Calculated properties

[r2SCAN meta-GGA] YNbO₄ (yttrium orthoniobate) [P4̄m2, no. 115], under 15 GPa: calculated smallest valence-to-conduction band gap at the same k-point = 2.590 eV; vs lab value: YNbO4 (monoclinic fergusonite, C2/c) at ambient pressure: band gap = 4.55 eV (powder, UV-vis diffuse reflectance)
[r2SCAN meta-GGA] Mn₃Ru₃Sn₂ [P4mm, no. 99], keeping the Mn₃Co₃Sn₂ lattice: average DOS within approximately ±0.2 eV of the Fermi level = 0.795 states/eV per atom, spin polarization P close to the Fermi level = 0.43 %, maximum local spin moment = 3.049 Bohr magnetons
[rev-vdW-DF2] rock-salt TiN [Fm-3m], +3% shear strain between [001] and [110]: average DOS within approximately ±0.2 eV of the Fermi level = 0.418 states/eV per atom, Fermi-surface average of vF = 7.034 10⁵ m/s, strain energy per atom = 4.420 meV/atom, shear stress = 4.996 GPa
[rev-vdW-DF2] As₂CdPb₂ [Cmc2₁, no. 36], strained +1.5% in shear between [100] and [001]: hole effective mass (harmonic mean over directions) = 0.210 m_e
[vdW-DF-cx] C₂HfW₃ [P6₃/mmc, no. 194], (0001) plane strained biaxially by +2%: volume = 13.6 Å³/atom
[PET-OMat-S (machine-learned potential)] InNiSn [Cm, no. 8]: lowest optical-branch frequency at the BZ center (negative for an imaginary mode) = 66.39 1/cm
[r2SCAN meta-GGA] Li₂Mg [Fd3̄m, no. 227], (001) plane strained biaxially by +1%: average DOS within approximately ±0.2 eV of the Fermi level = 0.476 states/eV per atom, strain energy per atom = 0.505 meV/atom, ⟨σ∥⟩ (tension positive) = 0.402 GPa
[DFT-LDA] WMo2S6 [Cm], -0.75% uniaxial strain along [010]: calculated smallest valence-to-conduction band gap at the same k-point = 1.178 eV
[PBE+U] Cs2AgV3F12 [R-3m]: maximum local spin moment = 1.900 Bohr magnetons
[PW91] Au4Cu5Sn3 [P3m1]: average DOS within approximately ±0.4 eV of the Fermi level = 0.248 states/eV per atom
[PBE0] MgFe2O4 [I41/amd]: maximum local spin moment = 4.213 Bohr magnetons; vs lab value: MgFe2O4 (spinel, Fd-3m): ordered moment = 3.89 μB (for Fe, Fe3+ on tetrahedral A site, 14 mol% Mg on A sites, neutron diffraction)
[DFT (PBEsol)] AlIn₂O₆Sc [R3, no. 146], (101̄0) plane strained biaxially by -1.2%: calculated smallest valence-to-conduction band gap at the same k-point = 2.595 eV